DFT results

crystal & space group & case & lab value & functional & remark & result \\
\hline
WCo$_2$Al intermetallic & Fm-3m & at the lattice parameters of TaCo$_2$Al & - & r2SCAN meta-GGA & - & magnetization M 0.73 μB per atom \\
SnLi$_2$STe$_2$ & P3m1 & - & - & MACE-MPA-0 (machine-learned potential) & - & lowest q = 0 optical phonon frequency ν$_{opt}$ (minus sign if imaginary) 32.61 cm⁻¹ \\
Ni$_5$Sn$_2$ intermetallic & P4/mmm & - & - & HSE06 hybrid DFT & without LO-TO splitting & highest-frequency Γ mode without LO–TO splitting 258 cm⁻¹ \\
AgLi$_2$AsSeS$_3$ & Cm & - & - & DFT (PBEsol) & - & theoretical E$_g$^dir 1.342 eV \\
NaCl-type HgO & - & at 4 GPa & - & MS2 & - & D(E) averaged from about 0.2 eV below to about 0.2 eV above E$_F$ 0.377 states/eV per atom; mean magnitude of the group velocity on the Fermi surface 3.256 10⁵ m/s \\
Ti$_4$Si$_3$O & Cmmm & - & - & MACE-MPA-0 (machine-learned potential) & - & VRH shear modulus G 29.09 GPa; polycrystalline Young's modulus (Hill) 80.93 GPa; Hill-averaged Poisson ratio 0.391; aggregate compressional wave velocity V$_P$ 6.178 km/s; transverse acoustic velocity v$_T$ in polycrystalline form 2.612 km/s; Debye temperature from elastic constants 363.1 K \\
gallium aluminum phosphide GaAl$_4$P$_5$ & I-4m2 & at the lattice parameters of GaAl$_4$As$_5$ & - & MACE-MPA-0 (machine-learned potential) & - & VRH shear modulus G 41.31 GPa; polycrystalline Young's modulus (Hill) 99.10 GPa; C$_{11}$ 115.9 GPa; C$_{12}$ 14.99 GPa; C$_{13}$ 34.21 GPa; C$_{33}$ 95.82 GPa \\
IrNi$_3$Ag$_6$Al$_2$ intermetallic & P3m1 & - & - & PET-OMat-S (machine-learned potential) & - & lowest q = 0 optical phonon frequency ν$_{opt}$ (minus sign if imaginary) 27.89 cm⁻¹ \\
Cu4O3 & I41/amd & -1.5% uniaxial strain along [100] & Cu4O3 (I41/amd): ordered moment 0.46 μB (for Cu, on Cu²⁺, the only magnetic site, by neutron diffraction, on a natural single crystal) & DFT (PBEsol) & - & D(E) averaged from about 0.4 eV below to about 0.4 eV above E$_F$ 0.443 states/eV per atom; spin polarization near the Fermi level 4.16 %; max. atomic spin moment m$_s$ 0.289 μB \\
Ir2Rh4Al3Ga3 & Pmmm & - & - & HSE06 hybrid DFT & - & theoretical band-gap energy 0.00 eV \\
Ir7Sn & Fm-3m & - & - & LAK & - & D(E) averaged from about 0.2 eV below to about 0.2 eV above E$_F$ 0.695 states/eV per atom \\
Cu$_3$AsS$_4$ & Pmm2 & - & Cu3AsS4 (Pmn21): volume 18.37 Å³/atom (diffraction) & PET-OMat-S (machine-learned potential) & - & atomic volume 18.9 Å³/atom \\
RuAl$_2$ intermetallic & I4/mmm & -2% [110] uniaxial strain & - & r2SCAN meta-GGA & - & atomic volume 13.6 Å³/atom \\
zirconium nickel phosphide ZrNi$_2$P$_2$ & I4/mmm & - & - & DFT-LDA & - & atomic volume 12.4 Å³/atom \\
36H-SiC & P3m1 & (0001) plane strained biaxially by -0.75% & unstrained SiC (P3m1): volume 10.33 Å³/atom (diffraction) & MEAM (force field) & - & atomic volume 10.2 Å³/atom \\
Ga$_4$CdP$_4$Se & R3m & at the lattice parameters of CdGa$_4$As$_4$Se & - & HSE06 hybrid DFT & - & theoretical E$_g$^dir 1.485 eV \\
WPt3Se8 & C2/m & - & - & r2SCAN+rVV10 & - & calculated density 8.957 g cm⁻³; average nearest-neighbor distance ⟨d$_{NN}$⟩ 2.523 angstrom; lattice parameter along the a axis 10.90 angstrom; b-axis lattice constant 7.430 angstrom; unit-cell parameter c 8.412 angstrom; lattice angle β of the conventional cell 130.3 ° \\
Cs$_2$AuBi intermetallic & Cmcm & (100) plane strained biaxially by -3% & - & GAM & - & directional harmonic mean hole mass ⟨1/m$_h$*⟩⁻¹ 1.362 m₀ \\
indium gallium aluminum phosphide InGa$_2$Al$_2$P$_5$ & I-4m2 & (001) plane strained biaxially by -3% & - & DFT (PBEsol) & - & atomic volume 20.6 Å³/atom \\
Ti2NbCo4Ge4 & Immm & +0.75% biaxial strain in the (010) plane & - & PET-OMAD-S (machine-learned potential) & - & strain energy per atom 1.558 meV per atom; mean in-plane normal stress in the tension-positive convention 2.414 GPa \\
Zr2NiGeSi & C2/m & +2.4% biaxial strain in the (001) plane, other dimensions held & - & r2SCAN meta-GGA & - & theoretical band-gap energy 0.00 eV \\
Pt$_5$Co$_2$Sn intermetallic & I4/mmm & - & - & r2SCAN meta-GGA & - & magnetization M 0.63 μB per atom \\
iron cobalt aluminum oxide FeCoAl$_4$O$_8$ & F-43m & at the lattice parameters of CdCoAl$_4$O$_8$ & - & r2SCAN meta-GGA & - & magnetization M 0.50 μB per atom \\
platinum thallium fluoride PtTl$_2$F$_6$ & P-3m1 & - & - & r2SCANh & - & theoretical band-gap energy 3.54 eV \\
Al$_2$Ir$_2$Fe$_2$TiZr & P-4m2 & - & - & r2SCAN meta-GGA & - & atomic volume 14.0 Å³/atom \\
ZrSe$_2$O$_6$ & P-3m1 & - & - & DD-RSH-CAM & - & theoretical E$_g$^dir 6.877 eV \\
La$_4$As$_2$SSe$_2$ & C2/m & - & - & r2SCAN meta-GGA & - & D(E) averaged from about 0.2 eV below to about 0.2 eV above E$_F$ 0.319 states/eV per atom \\
chromium iron boride CrFeB$_2$ & Cmcm & - & - & r2SCAN meta-GGA & - & atomic volume 8.4 Å³/atom \\
magnesium manganese selenide MgMnSe$_2$ & P4/mmm & at 5 GPa & - & r2SCAN meta-GGA & not the ground state & magnetization M 1.25 μB per atom \\
scandium uranium cobalt germanide Sc$_3$UCo$_6$Ge$_2$ & P3m1 & - & - & r2SCAN meta-GGA & - & lattice parameter along the a axis 5.047 angstrom; unit-cell parameter c 7.566 angstrom; calculated density 8.672 g cm⁻³; average nearest-neighbor distance ⟨d$_{NN}$⟩ 2.502 angstrom; minimum first-shell coordination distance d$_{min}$ of Co 2.363 angstrom; maximum first-shell bond length around cobalt 2.946 angstrom \\
CdCu$_2$SiSe$_4$ & I-42m & - & - & DFT (PBEsol) & - & directional harmonic mean hole mass ⟨1/m$_h$*⟩⁻¹ 0.156 m₀; VRH shear modulus G 25.62 GPa; polycrystalline Young's modulus (Hill) 68.51 GPa; C$_{11}$ 93.56 GPa; C$_{12}$ 61.86 GPa \\
Fe11Si5 & Pm-3m & - & - & r2SCAN meta-GGA & - & atomic volume 10.6 Å³/atom \\